Calculated properties

At the GGA-PBE level, BSi2N (Pmm2) shows a cell volume per atom of 11.1 Å³/atom.
According to GGA-PBEsol, rutile-type CaBr2 has a ⟨ε_∞⟩ of 3.246, a directionally averaged long-wavelength refractive index of 1.802 and a birefringence n_∥ − n_⊥ relative to the optic axis of 0.028.
According to r²SCAN, Sr2RuNbO6 (P4/mmm) (remark: doubtful) has a total magnetic moment per atom of 0.10 μ_B/atom.
At the GGA-PBEsol level, SnSi3C2Ge2 (Cm) shows a cell parameter a of 11.18 Å, a unit-cell parameter b of 3.129 Å, a c lattice constant of 7.357 Å, a crystal density of 4.850 g/cc, an average distance from each atom to its closest neighbor of 2.074 Å and a conventional unit cell angle β of 98.01 °.
At the MACE-MPA-0 (machine-learned potential) level, willemite-II Si3N4 (biaxial ε_∥ = +3%, (111) plane) shows a ΔE vs. the undeformed cell of 31.56 meV/atom and a mean biaxial stress (tension positive) of 16.43 GPa.
In the lab, NiS (P63/mmc) shows a volume of 13.60 Å³/atom (diffraction). According to LDA, alpha-NiS (P63/mmc) has a cell volume per atom of 12.5 Å³/atom.
According to GGA-PBEsol, GaBiAu2O4 (P-3m1) (in the unit cell of Ag2BiGaO4) has a computed direct gap E_g,dir of 1.006 eV.
At the optB86b-vdW level, Ag2Co (Fm-3m) shows an average Fermi velocity of 1.760 10⁵ m/s, a spin polarization around the Fermi energy of -81.29 % and a highest spin magnetic moment among all atomic sites of 1.694 μB.
According to r2SCANh, Ba2TiSnO6 (Pmm2) (+0.75% biaxial strain in the (001) plane) has a computed electronic band gap of 3.08 eV.
At the r²SCAN level, an isolated sheet of ZrHfS4 shows an ionization energy of 6.77 eV.
At the r²SCAN level, NbMn3Cu2O8 (P63mc) shows a total magnetic moment per atom of 0.86 μ_B/atom.
At the GGA-PBEsol level, AlNb4C3 (P63/mmc) (+1.5% [1-100] uniaxial strain) shows a cell volume per atom of 12.8 Å³/atom.